{"formula": "bismuth metasilicate", "sg": "#36", "xc": "r2SCAN, harmonic", "lowest Γ-point optical phonon frequency (r2SCAN, negative if imaginary) [1/cm]": 55, "highest zone-centre mode frequency from r²SCAN, neglecting LO–TO splitting [1/cm]": 1032, "r2SCAN frequency of the softest cell-doubling mode (imaginary shown as negative) [1/cm]": 26, "r2SCAN most negative phonon frequency (0 if no imaginary modes) [1/cm]": 0, "r²SCAN maximum phonon frequency ω_max [1/cm]": 1075, "phonon DOS centroid (r2SCAN) [1/cm]": 367}
{"formula": "Zr3Si2", "sg": "#127", "xc": "r2SCAN meta-GGA", "B0 [GPa]": 137}
{"formula": "Cu2HgGeTe2S2", "sg": "#5", "case": "temperature: 300", "xc": "Boltzmann equation in the hybrid HSE06", "average κL at room temperature (HSE06, BTE) [W/mK]": 1.63, "LTC in the most thermally resistive direction at room temperature from the phonon Boltzmann equation at the HSE06 level [W/mK]": 1.42, "ratio of largest to smallest principal lattice thermal conductivity at room temperature from the phonon Boltzmann equation at the HSE06 level": 1.31, "HSE06-BTE average phonon linewidth normalized by frequency at room temperature [%]": 3.17, "fractional contribution of the wave-like channel to κph at room temperature (BTE, HSE06 force constants) [%]": 4.83}
{"formula": "Ag6GeO4(SO4)", "sg": "#141", "xc": "r2SCAN meta-GGA", "magnetic moment [μB/atom]": 0.00}
{"formula": "ScMg2Rh3", "sg": "#164", "xc": "r2SCAN meta-GGA", "density ρ [g/cm3]": 7.28, "decomposition energy (negative if stable) [meV atom⁻¹]": -7, "cohesive energy [eV per atom]": 4.69, "DOS at the Fermi level [per eV per atom]": 0.40}
{"formula": "Nb3Pd", "sg": "#65", "xc": "DFT (PBEsol)", "shear modulus [GPa]": 64, "modulus of elasticity in tension [GPa]": 173}
{"formula": "PbSbTe3", "sg": "#160", "xc": "r2SCAN+rVV10", "density ρ [g/cm3]": 7.18, "decomposition energy (negative if stable) [meV atom⁻¹]": 76, "cohesive energy [eV per atom]": 2.87, "DOS at the Fermi level [per eV per atom]": 0.66}
{"formula": "Ho3SnTe2", "sg": "#12", "xc": "optB86b-vdW", "remark": "4f moments left out", "magnetic moment [μB/atom]": 0.00}
{"formula": "RbNa2CrO4", "sg": "#121", "xc": "r2SCAN+U", "density ρ [g/cm3]": 3.31, "decomposition energy (negative if stable) [meV atom⁻¹]": 6}
{"formula": "ZnBeTe2", "sg": "P-4m2", "case": "(112) surface", "xc": "r2SCAN+rVV10", "γ_surf [J/m2]": 0.49}
{"formula": "Rb2HgAsBr6", "sg": "Fm-3m", "case": "(211) surface", "xc": "r2SCAN meta-GGA", "electron work function [eV]": 4.73}
{"formula": "NaCuGe", "sg": "I4/mmm", "xc": "r2SCAN meta-GGA", "formation energy from the elements [eV per atom]": -0.13}
{"formula": "ScHfRh2", "sg": "#225", "xc": "r2SCAN meta-GGA", "formation energy from the elements [eV per atom]": -0.99}
{"formula": "La3ZnCrS7", "sg": "P63", "case": "(20-21) surface", "xc": "r2SCAN meta-GGA", "remark": "may be polar", "γ_surf [J/m2]": 0.72}
{"formula": "Mg2SnSiAs4", "sg": "#82", "xc": "Boltzmann equation in r2SCAN", "ratio of coherence conductivity κc to total lattice thermal conductivity κL at room temperature (BTE with the r2SCAN functional) [%]": 0.00, "κph anisotropy ratio (max/min, 300 K, r2SCAN-BTE)": 1.01, "smallest principal value of the lattice thermal conductivity tensor at room temperature from the Boltzmann transport equation with r²SCAN [W/mK]": 14.23, "mean phonon Γ/ω at room temperature (r2SCAN BTE) [%]": 0.60, "r2SCAN BTE lattice thermal conductivity at room temperature, averaged over x, y and z [W/mK]": 14.26}
{"formula": "Ti4WN4", "sg": "#87", "case": "pair: Ti W", "xc": "PET-MAD, in a cluster expansion on structures that the potential relaxed and DFT didn't", "remark": "or higher", "onset temperature of the fully disordered phase (ML-potential cluster expansion) [K]": 4000}
{"formula": "Sb4SiSe4", "sg": "P-3m1", "xc": "r2SCAN+D4", "cell volume per atom [Å³/atom]": 27.2}
{"formula": "Na2ZnSiTe4", "sg": "I-4", "xc": "r2SCAN meta-GGA", "density ρ [g/cm3]": 4.11, "decomposition energy (negative if stable) [meV atom⁻¹]": 34, "cohesive energy [eV per atom]": 2.79}
{"formula": "Bi2ZnO5", "sg": "#61", "xc": "r2SCAN meta-GGA", "computed VBM–CBM gap [eV]": 0.74}
{"formula": "SrNb8O14", "sg": "#55", "xc": "r2SCAN meta-GGA", "r2SCAN-BTE κl ∥ a at room temperature [W/mK]": 2.90, "BTE-calculated b-direction phonon thermal conductivity κph at room temperature in r2SCAN [W/mK]": 2.87, "κL,c(300 K) from DFT (r2SCAN) + phonon BTE [W/mK]": 5.05, "r2SCAN BTE mean free path Λ50 at 50% thermal conductivity accumulation at room temperature [nm]": 19.0, "mean κ_lat at room temperature with no phonon–isotope scattering (r2SCAN phonon BTE) [W/mK]": 3.65, "fractional four-phonon contribution to the inverse lifetime of heat-carrying phonons at room temperature from Boltzmann transport theory at the r2SCAN level [%]": 11.1}
{"formula": "Ni3Mo2O8(TeO3)", "sg": "#12", "xc": "r2SCAN, with a core hole", "site-averaged oxygen 1s XPS binding energy calculated with a core hole [eV]": 529.06, "ΔEB of O 1s (max − min over sites) [eV]": 0.77}
{"formula": "Nd3MnBi5", "sg": "#193", "xc": "r2SCAN+rVV10", "B0 [GPa]": 60}
{"formula": "Sc2Rh3Ge5 (20-1)", "sg": "#15", "xc": "DFT (PBEsol)", "γ_surf [J/m2]": 1.15}
{"formula": "antiperovskite Mg3AsN", "sg": "#221", "xc": "HSE06 hybrid DFT", "magnetic moment [μB/atom]": 0.00}
{"formula": "dicalcium stannate", "sg": "#64", "measured": "Ca2SnO4 (Pbam): volume 13.02 Å³/atom (diffraction)", "xc": "HSE06 hybrid DFT", "cell volume per atom [Å³/atom]": 13.5}
{"formula": "Sc5As2", "sg": "#15", "case": "no spin", "xc": "r2SCAN meta-GGA", "density ρ [g/cm3]": 4.14, "cohesive energy [eV per atom]": 4.60, "DOS at the Fermi level [per eV per atom]": 1.006}
{"formula": "LaTeI", "sg": "#62", "xc": "r2SCAN meta-GGA", "shear modulus [GPa]": 15, "modulus of elasticity in tension [GPa]": 40}
{"formula": "HfIrZn (001)", "sg": "#63", "xc": "r2SCAN meta-GGA", "electron work function [eV]": 4.23}
{"formula": "CdInCrS4", "sg": "Imma", "xc": "PBEsol+U, on the structure from r2SCAN, of the electrons alone, at long wavelengths", "Δn": 0.065, "optical index n": 2.879}
{"formula": "Sc3MgRu2", "sg": "#123", "xc": "r2SCAN meta-GGA", "width of the energy window where the principal components of Re ε differ in sign [eV]": 0.00, "chroma": 3, "CIELAB L*": 74, "colour coordinate a*": 1, "b*": 2, "minimum plasma energy over polarizations [eV]": 4.47}
{"formula": "Zr3Ir", "sg": "#121", "measured": "volume 20.59 Å³/atom (diffraction)", "xc": "r2SCAN meta-GGA", "cell volume per atom [Å³/atom]": 20.8}
{"formula": "Hg3In2Se6", "sg": "#146", "xc": "Kwant, on bands from HSE06 with spin-orbit coupling", "J_peak (forward tunnelling) [log₁₀ of A/cm²]": 3.6, "zero-bias tunnelling resistance-area product R0A [log₁₀ of Ω cm²]": -5.1, "tunneling current density at 0.3 V reverse bias [log₁₀ of A/cm²]": 5.26}